Calculations on CTe2 (No. 122) (spin-paired calculation) with r2SCAN+rVV10 yield a cell volume per atom of 24.5 Å³ per atom.
Calculations on Ta2B (No. 140) with r2SCAN yield a density of 15.22 g cm⁻³, an energy relative to the most stable decomposition products of 32 meV atom⁻¹, a crystal binding energy relative to isolated atoms of 7.91 eV atom⁻¹ and a DOS at EF of 0.44 per eV per atom. In experiments on Ta2B (I4/mcm), the density is 15.2 g/cm³ (tetragonal).
Calculations on the (110) facet of Rb2CdSiSe4 (No. 121) with r2SCAN yield a specific surface energy of 0.19 J/m^2.
Calculations on Cu8Mn7PdO16 (P-1) with r2SCAN+U yield a density of 5.57 g cm⁻³ and an energy relative to the most stable decomposition products of 35 meV atom⁻¹.
Calculations on Pb8ZrTi7O24 (Pm-3m) with HSE06 yield a calculated electronic band gap of 2.80 eV.
With r2SCAN, we obtain for LaCu3Al2 (Cmmm) a ρ(300 K) of 15.9 μΩ·cm.
With r2SCAN, we obtain for beta-CdP2 a net magnetic moment μ of 0.00 Bohr magnetons per atom.
With an optimally tuned hybrid (PBE-based), we obtain for alpha-Bi2Ti4O11 a tuned fraction of short-range exact exchange of 20.3 % and a WF spread Ω for the orbital used to tune the hybrid of 1.18 Å².
Calculations on CuCd2GaSe4 (No. 121) with DD-r2SCANH with spin-orbit coupling yield a DD-r2SCANH minimum direct gap minus fundamental gap of 0.00 eV.
Calculations on YCuW2O8 (No. 13) with r2SCAN yield a clamped-ion permittivity ε∞ computed with the r2SCAN functional of 6.10.
With r2SCAN+rVV10, we obtain for CsSrBr3 (Pnma) a ΔEf of -2.28 eV atom⁻¹.
With r2SCAN, we obtain for RbTaB2O6 (No. 31) a depth of the in-gap state of the self-trapped hole of 2.81 eV and a self-trapping energy EST of a hole of 1.113 eV.
Calculations on the (100) facet of Be8Sn7GeAs16 (No. 82) with r2SCAN yield a specific surface energy of 0.84 J/m^2.
With HSE06, we obtain for gamma-Sr2GeSe4 a calculated electronic band gap of 2.70 eV. When it is measured, the band gap is 2.0 eV (optical).
With r2SCAN, against HSE06's band edges, we obtain for F_i in Cu2MoO4 (No. 70) an EA − EV of 0.53 eV and a deepest defect level measured from the nearest band edge of 0.53 eV.
With r2SCAN, we obtain for CaZn4O5 (No. 156) a clamped-ion permittivity ε∞ computed with the r2SCAN functional of 4.11.